La8Sb3As2S3 [C2/m] (+0.5% uniaxial strain parallel to [001]) was studied in HSE06, where its calculated electronic band gap equals 0.0 eV.

Ta2SnO6 [C2/m] (-0.8% biaxial strain in the (001) plane) was studied in PBEsol, where its V/N equals 14 Å³ per atom. When unstrained Ta2SnO6 (Cc) is measured, the volume is 12.85 Å³/atom (diffraction).

manganese aluminium boride MAB phase (-1.2% (001) biaxial strain) was studied in PBEsol, where its DOS within ~0.2 eV of EF equals 0.550 states/eV per atom, its spin polarization near EF equals 23.97 %, its maximum local spin moment equals 0.340 μB, its energy difference ΔE with respect to the unstrained lattice equals 4.645 meV/atom and its half-trace of the in-plane stress tensor (compression negative) equals -7.088 GPa. Measurements on unstrained Mn2AlB2 (Cmmm) find an ordered moment of 0.71 μB (for Mn, at 1.6 K, by neutron diffraction).

Within r2SCAN, Ca2LaIn9 [I4/mmm] is found to have a formation enthalpy of -0.5 eV atom⁻¹.

ordered In0.5Al0.25Ga0.25S [P1] was studied in r2SCAN (remark: doubtful), where its mh* (harmonic average over directions) equals 0.636 m_0.

Within r2SCAN, Sc2Te [P63mc] is found to have a V/N of 27 Å³ per atom.

Within PBEsol, ordered SrSe0.8Te0.2 [I4/m] is found to have an arithmetic mean of the Voigt and Reuss shear moduli of 27.23 GPa, a modulus of elasticity (Hill average) of 67.39 GPa, a C11 of 92.63 GPa, a C12 of 22.69 GPa and a C13 of 13.55 GPa.

Within HSE12, C12H10Cl2HgN2O4 [P-1] (at 1.5 gigapascals) (remark: doubtful) is found to have a mh* (harmonic average over directions) of 1.686 m_0.